HSE06 hybrid DFT predicts that P3ReSi3 (R3m) has a calculated band gap of 0.8 eV.
HSE06 hybrid DFT gives BLiMgN2 (I-4m2) a calculated band gap of 3.9 eV.
r2SCAN meta-GGA gives B3NiSc (Cmcm) a calculated band gap of 0.0 eV.
r2SCAN meta-GGA gives NiZr2Te4 (Pm) a calculated band gap of 0.0 eV.
r2SCAN meta-GGA gives AgAsF2O2 (Cmmm) a calculated band gap of 0.5 eV.
DD-r2SCANH gives CsDySe3Zn (Cmcm) (remark: 4f levels left out) a calculated band gap of 3.6 eV.
HSE06 hybrid DFT predicts that GaVO4 (I-4) has a calculated band gap of 5.0 eV.
HSE06 hybrid DFT gives BeCdTe2 (I-42d) a calculated band gap of 2.7 eV.
DD-RSH-CAM gives Al5V5O20·H2O (P1) a calculated band gap of 8.2 eV.
HSE06 hybrid DFT gives ordered ZnTe0.25Se0.5S0.25 (I-42m) a calculated band gap of 2.3 eV.
HSE06 hybrid DFT predicts that F2KNSr2 (P-3m1) has a calculated band gap of 2.4 eV.
HSE06 hybrid DFT predicts that CaAl2Si2O7(OH)2·H2O (Pna2_1) has a calculated band gap of 7.1 eV.
HSE06 hybrid DFT predicts that AsCaO8PTh (I-4m2) has a calculated band gap of 6.4 eV.
HSE06 hybrid DFT predicts that Li13MgN14ScZr6 (P3) has a calculated band gap of 2.9 eV.
DD-r2SCANH with spin-orbit coupling gives ordered Ga1.5Al0.5O3 (R-3) a calculated band gap of 6.7 eV. When Ga1.5Al0.5O3 (alloy, monoclinic beta, C2/m) is measured, the band gap is 5.15 eV (film, XPS energy loss onset).
HSE06+D3 gives Cu2HgSSiTe3 (Cm) a calculated band gap of 0.9 eV.
HSE06 hybrid DFT gives H6Na8O8 (P-1) a calculated band gap of 4.3 eV.
r2SCAN meta-GGA gives AgLaO7Ta2 (Imma) a calculated band gap of 1.9 eV.
HSE06 hybrid DFT gives CeThO4 (R-3m) a calculated band gap of 3.6 eV.
HSE06 hybrid DFT predicts that Li2Cu2SiTe3Se (Cm) has a calculated band gap of 0.3 eV.
HSE06 hybrid DFT gives ClGaS (R3m) a calculated band gap of 3.9 eV.
r2SCAN+rVV10 predicts that Au3Pb7Pt7Sc3Sn3Th3Zr4 (P3m1) has a calculated band gap of 0.0 eV.
HSE06 hybrid DFT gives AgGaSeTe (I2_12_12_1) a calculated band gap of 1.3 eV.
r2SCAN meta-GGA gives MgSc4Al6O16 (Cm) a calculated band gap of 4.8 eV.
HSE06 hybrid DFT gives Bi4Ru3O12 (I-43d) a calculated band gap of 1.7 eV.
r2SCAN meta-GGA gives GeScTa (I4/mmm) a calculated band gap of 0.0 eV.
DD-RSH-CAM predicts that Be3LiNaO4 (I4_1/a) has a calculated band gap of 10.1 eV.
HSE06 hybrid DFT predicts that BiMg2AlMo6O24 (R3) has a calculated band gap of 3.1 eV.
r2SCAN+rVV10 predicts that AgC2GaO6 (R-3) has a calculated band gap of 3.3 eV.
HSE06 hybrid DFT predicts that MgGa2O4 (Imma) has a calculated band gap of 4.6 eV.
r2SCAN+rVV10 predicts that AlCuS2 (Pna2_1) has a calculated band gap of 2.5 eV. In the lab, AlCuS2 (chalcopyrite) shows a band gap of 3.5 eV (approximate).
r2SCAN+rVV10 gives Fe2SiTi (Fm-3m) a calculated band gap of 0.8 eV. In the lab, Fe2SiTi (full Heusler L2_1, Fm-3m) shows a band gap of 0.4 eV (film, 300 K, optical absorption).